## BrH$_{3}$S (R3m), uniaxial strain ε = -3% along [1$\bar{1}$00]
r2SCAN+D4 results
remark: doubtful: it relaxed to a cell whose proportions differ from the given one's by over 8%
energy relative to the unstrained cell: 0.954 meV/atom
uniaxial stress, positive in tension: -0.645 GPa

## GeO$_{6}$SrTe (P312)
r2SCAN+D3(BJ)-ATM results
volume: 13.4 Å³ per atom
expt.: volume 13.34 Å³/atom (diffraction)

## MgHgSiGeAs4 (I-4)
PET-OMat-S (machine-learned potential) results
formation energy: -0.13 eV per atom

## Bi$_{4}$Rh$_{4}$SSe$_{3}$ (R3), uniaxial strain ε = +1.6% along [11$\bar{2}$0]
evGW0@PBEsol results
calculated band gap: 0.59 eV

## TiMoCAs (P-6m2)
PET-OMat-S (machine-learned potential) results
elastic constant C44: 144.0 GPa
Poisson's ratio (Hill average): 0.264
longitudinal speed of sound in a polycrystal: 6.870 km/s
transverse speed of sound in a polycrystal: 3.891 km/s
elastic Debye temperature: 544.4 K

## MgZn3Cl8 (C2)
r2SCAN results
mean electronic relative permittivity: 2.689
long-wavelength refractive index (mean over directions): 1.640

## bixbyite indium oxide, biaxial ε$_{∥}$ = +1.5%, (111) plane
r2SCAN results
lowest optical phonon at the zone centre (negative if imaginary): 98.44 cm⁻¹
mean electronic relative permittivity: 4.375
long-wavelength refractive index (mean over directions): 2.092
expt.: unstrained In2O3 (Ia-3): electronic permittivity 3.95; unstrained In2O3 (cubic, Tl2O3 type, Ia-3): refractive index 2.08 (at 589.3 nm)

## Ag$_{2}$FLiO$_{4}$S (P$\bar{4}$2m)
TPSS results
hole mass (harmonic mean over directions): 1.296 m_e

## Pd3In2 (P-3m1)
r2SCAN results
density of states within about 0.2 eV of the Fermi level: 0.444 states/eV per atom
Drude plasma energy (mean over directions): 6.702 eV
Drude plasma energy (in the basal plane): 6.855 eV
Drude plasma energy (along c): 6.385 eV
resistivity times mean free path, ρλ (mean over directions): 10.17 10⁻¹⁶ Ω m²
resistivity times mean free path, ρλ (in the basal plane): 9.552 10⁻¹⁶ Ω m²

## hexagonal GaTe (P63/mmc), +1.8% shear strain between [11-20] and [1-100]
r2SCAN+D3(BJ) results
mean distance to the nearest neighbour: 2.541 Å
shortest distance from Te to its first shell of neighbours: 2.658 Å
longest distance from Te to its first shell of neighbours: 2.670 Å

## RuPt (P4/mmm), +6.75% shear strain between [100] and [001]
PBEsol+SOC results
lowest optical phonon at the zone centre (negative if imaginary): 129.0 cm⁻¹

## O$_{8}$P$_{2}$SrTi (P$\bar{3}$)
HSE06 results
formation energy: -2.83 eV per atom

## TmBi2O4Br (P4/mmm), +1.5% biaxial strain in the (001) plane
v2-sregTM results
density of states within about 0.2 eV of the Fermi level: 0.649 states/eV per atom
spin polarisation near the Fermi level: -100 %
largest spin moment on one atom: 1.912 μB

## CSc$_{2}$Se (P6$_{3}$/mmc)
r2SCAN results
formation energy: -1.43 eV per atom

## ZnTl2SiP4 (I-42m)
r2SCAN+SOC results
formation energy: -0.10 eV per atom

## Ni$_{3}$Pt$_{2}$ (R$\bar{3}$m)
HISS results
density of states within about 0.2 eV of the Fermi level: 0.258 states/eV per atom
spin polarisation near the Fermi level: 1.16 %
largest spin moment on one atom: 1.274 μB

## thallium hexafluoroarsenate (R$\bar{3}$), biaxial ε$_{∥}$ = -3%, (11$\bar{2}$0) plane
G0W0+BSE results
binding energy of the lowest direct exciton: 2.162 eV
energy of the lowest bright exciton: 6.944 eV
refractive index at 589 nm with excitons: 1.607

## O$_{4}$Zn$_{2}$Zr (C2/m)
MACE-MPA-0 (machine-learned potential) results
bulk modulus: 130 GPa

## Co$_{2}$GaSc (I4/mmm)
r2SCAN results
volume: 12.9 Å³ per atom

## CuLuO$_{2}$ (R$\bar{3}$m)
r2SCAN results
remark: doubtful
hole mass (harmonic mean over directions): 2.264 m_e

## iron mononitride (I4/mmm)
HSE06 results
calculated band gap: 0.00 eV

## L12 Ir$_{3}$V, uniaxial strain ε = +3% along [001]
optB88-vdW results
remark: without LO-TO splitting
highest zone-center phonon: 176 cm⁻¹

## AgGaMg$_{2}$Se$_{4}$ (I$\bar{4}$2m), [100], [001] shear strain component = +1.12%
HSE06 results
calculated smallest direct gap: 2.479 eV

## HgMg$_{4}$O$_{6}$Zn (C2/m)
LDA results
remark: doubtful: the cell and its end members may not have kept one structure
energy of mixing from Mg5HgO6 and Zn5HgO6 in the C2/m structure: -7.808 meV/atom

## C$_{4}$Nb$_{2}$TiW (Cm)
HISS+SOC results
calculated band gap: 0.00 eV

## Co2PdPt5 (I4/mmm), +2.4% uniaxial strain along [001]
PBEsol results
remark: without LO-TO splitting
highest zone-center phonon: 237 cm⁻¹

## N$_{2}$OScTa (Pmc2$_{1}$)
PBEsol results
hole mass (harmonic mean over directions): 0.660 m_e

## Au$_{2}$CuIn$_{2}$Pd (P$\bar{4}$m2)
r2SCAN results
formation energy: -0.16 eV per atom

## CsClF6 (R-3), +0.8% biaxial strain in the (0001) plane
r2SCAN results
volume: 17.4 Å³ per atom

## CdSe$_{4}$SiTl$_{2}$ (I$\bar{4}$2m)
r2SCAN results
formation energy: -0.61 eV per atom

## CdMg$_{2}$Te$_{4}$Zn (P$\bar{4}$m2)
LDA+U results
elastic Debye temperature: 186.3 K

## aluminum phosphate (I$\bar{4}$)
r2SCAN results
elastic constant C33: 70.60 GPa
elastic constant C44: 17.71 GPa
longitudinal speed of sound in a polycrystal: 5.071 km/s
transverse speed of sound in a polycrystal: 3.311 km/s
elastic Debye temperature: 433.9 K
expt.: AlPO4 (α-quartz type, P3121): longitudinal speed of sound 5.29 km/s (298 K, Hill average from single-crystal constants, ultrasonic pulse), transverse speed of sound 3.55 km/s (298 K, Hill average from single-crystal constants, ultrasonic pulse), Debye temperature 492.5 K (298 K, from elastic constants, ultrasonic pulse)